HfPdIn (P6_3/mmc) by r²SCAN+SOC → enthalpy of formation -0.55 eV atom⁻¹
NbIr2Cu (P4/mmm) by DFT-HSE06 → enthalpy of formation -0.43 eV atom⁻¹
Nb5Ru3 (P4/mmm) by DFT-PBEsol → enthalpy of formation -0.15 eV atom⁻¹
Ga3SiCN3 (Pm) by DFT-HSE06 (remark: doubtful: it includes the strain energy of another functional's geometry) → enthalpy of formation -0.52 eV atom⁻¹
MoGa2Al (I4/mmm) by DFT (LDA) → enthalpy of formation -0.16 eV atom⁻¹
FeAu5 (Cmmm) by PET-OMat-S (machine-learned potential) → enthalpy of formation 0.08 eV atom⁻¹
Mg3Nb2 (R-3m) by r²SCAN+SOC → enthalpy of formation 0.20 eV atom⁻¹
YHfAg4 (Cmmm) by DFT-PBEsol → enthalpy of formation -0.19 eV atom⁻¹
RbAuH2I4 (I222) by MACE-MPA-0 (machine-learned potential) → enthalpy of formation -0.49 eV atom⁻¹
Ag8BC3 (Pm-3m) by PET-OMAD-S (machine-learned potential) → enthalpy of formation 1.28 eV atom⁻¹
ordered CdSn0.5Ge0.5As2 (I-42m) by DFT-PBEsol → enthalpy of formation -0.03 eV atom⁻¹
Mg2WO5 (Cmcm) by DFT (LDA) (remark: doubtful: it includes the strain energy of another functional's geometry) → enthalpy of formation -2.79 eV atom⁻¹
BaZrAs2O8 (P-3) by DFT-PBEsol → enthalpy of formation -2.24 eV atom⁻¹
HfNi3 (Pm-3m) by RPA@r²SCAN → enthalpy of formation -0.48 eV atom⁻¹ [experiment: HfNi3 (P63/mmc): formation enthalpy -200 kJ/mol]
ordered Si0.5Ge0.125Sn0.375 (Cmm2) by DFT-r2SCAN → enthalpy of formation 0.14 eV atom⁻¹
HRhO2 (Pmn2_1) by HSE06+D3(BJ) → enthalpy of formation -0.91 eV atom⁻¹
Ti2ZnAl3 (P63/mmc) by DFT (LDA) → enthalpy of formation -0.35 eV atom⁻¹
MnIr8 (I4/mmm) by DFT-HSE06 → enthalpy of formation -0.08 eV atom⁻¹
Rb2AgNbO4 (I-4) by DFT-r2SCAN → enthalpy of formation -2.01 eV atom⁻¹
Mg2SnHg3Se3Te3 (Cm) by DFT-HSE06 → enthalpy of formation -0.59 eV atom⁻¹
SnGeTe4 (P-42c) by DFT-HSE06 (remark: doubtful: it includes the strain energy of another functional's geometry) → enthalpy of formation -0.07 eV atom⁻¹
Hf6AuSn (Pm-3) by optB88-vdW (remark: doubtful: it includes the strain energy of another functional's geometry) → enthalpy of formation -0.24 eV atom⁻¹
Ti3Te (Cmcm) by MACE-MPA-0 (machine-learned potential) → enthalpy of formation -0.32 eV atom⁻¹
TiZn2Sb (P4/mmm) by MS-B86bl → enthalpy of formation -0.14 eV atom⁻¹